compound, symmetry, case, method, remark, result, observed
Y2IrZn, P4/mmm, -, HSE06, -, D(E) averaged from about 0.2 eV below to about 0.2 eV above EF 0.529 states/eV per atom; single-crystal elastic constant C11 73.58 GPa; single-crystal elastic constant C12 119.6 GPa; single-crystal elastic constant C13 60.56 GPa; single-crystal elastic constant C33 90.99 GPa; single-crystal elastic constant C44 47.90 GPa, -
Y2C3N6, C2/m, "+2.4% biaxial strain in the (001) plane, other dimensions held", GGA-PBEsol, -, calculated direct band gap 2.577 eV, -
CrSeBr, "C2/m, No. 12", ↑↑ spin arrangement, r2SCAN+rVV10, -, total magnetic moment per atom 1.00 Bohr magnetons per atom, -
Na3BrI2, "P1, No. 1", "ordering with Cm symmetry, 56% of pairs unlike", PET-OMat-S (machine-learned potential), -, configurational energy (Imm2 ordering taken as zero) 0.000 meV/atom, -
CuGaClBr3, "P1, No. 1", -, GGA-PBEsol, -, ε(0) 5.6, -
Cr-Al compound Cr4Al11, "P-1, No. 2", uniaxial strain ∥ [100]: +2.4%, MACE-MPA-0 (machine-learned potential), -, "total energy per atom referenced to zero strain 4.547 meV/atom; uniaxial stress (+ tensile, − compressive) 4.072 GPa", -
Ba2CaRuS6, I4/m, -, r²SCAN, -, volume per atom 24.0 Å³ per atom, -
SnSb2O6, P-31m, -, GGA-PBEsol, -, volume per atom 14.3 Å³ per atom, -
niobium iron arsenide (NbFeAs), "P-62m, No. 189", -, PET-OMat-S (machine-learned potential), not the ground state, volume per atom 14.3 Å³ per atom, -
Zn2Si2P3Sb, "C2, No. 5", -, HSEsol, -, electron effective mass m* 0.29 m_e, -
titanium sulfide (TiS2), "C2/m, No. 12", -, LDA, -, D(E) averaged from about 0.4 eV below to about 0.4 eV above EF 0.257 states/eV per atom, -
chromium vanadium sulfide (CrV2S4), "P-1, No. 2", -, GGA-PBEsol, -, formation energy per atom -1.02 eV per atom, -
MnTe2, R-3m, -, PBEsol+DMFT, -, calculated band-gap energy 0.00 eV, -
scandium arsenide (ScAs), "P6_3/mmc, No. 194", -, GGA-PBEsol, -, formation energy per atom -1.32 eV per atom, "ScAs (Fm-3m): formation enthalpy = -268 kJ/mol (298 K, thermochemical tables)"
CaLaLiSSe2, Cmcm, -, GGA-PBEsol, -, θD from elastic constants 240.7 K, -
Pd-Ni-Au-In compound PdNiAuIn, "Pmmm, No. 47", -, PET-OMat-S (machine-learned potential), without LO-TO splitting, highest-frequency Γ mode without LO–TO splitting 190 1/cm, -
In2Al3PAs4, "Imm2, No. 44", -, PET-OMat-S (machine-learned potential), -, B0 61 GPa, -
Pb2MgSbBi, "Cmc2_1, No. 36", constrained to the Ca2MgSbBi lattice, MACE-MPA-0 (machine-learned potential), -, B0 33 GPa, -
Ru-Pt compound RuPt8, "I4/mmm, No. 139", -, TM, doubtful: it includes the strain energy of another functional's geometry, formation energy per atom 0.02 eV per atom, -
BaSrMgLaTe4, P2/m, -, GGA-PBEsol, -, volume per atom 33.6 Å³ per atom, -
calcium tin oxide (Ca2SnO4), "Pbam, No. 55", (100) in-plane biaxial strain of +1%, PET-MAD-S 1.6 (machine-learned potential), -, volume per atom 13.2 Å³ per atom, unstrained Ca2SnO4 (Pbam): volume = 13.02 Å³/atom (diffraction)
Cu2CdSiS2Se2, "C2, No. 5", -, GGA-PBEsol, -, electron effective mass m* 0.11 m_e, -
Ba2Sr2Se3Te, Pmmm, -2% biaxial strain in the (001) plane, r²SCAN, -, electron effective mass m* 0.39 m_e, -
AlB4N5, I-4, -, GGA-PBEsol, without LO-TO splitting, highest-frequency Γ mode without LO–TO splitting 1034 1/cm, -